First-principles data

We ran r²SCAN+U on CoO in P63/mmc and found that its V/N is 9.7 A^3/atom. Experiment gives CoO (Fm-3m) a volume of 9.65 Å³/atom (diffraction).

When Li$_{2}$Tl$_{2}$GeTe$_{4}$ in Fmm2, no. 42 is calculated with r²SCAN+rVV10, the magnetization M is 0.00 Bohr magnetons per atom.

We ran PBE on PrZn3As3 in P63/mmc (remark: 4f moments left out) and found that its magnetization M is 0.00 Bohr magnetons per atom.

We ran r²SCAN+U on tripotassium hexafluorocobaltate in P2$_{1}$/c, no. 14 (spin-restricted) and found that its formation enthalpy is -2.74 eV per atom.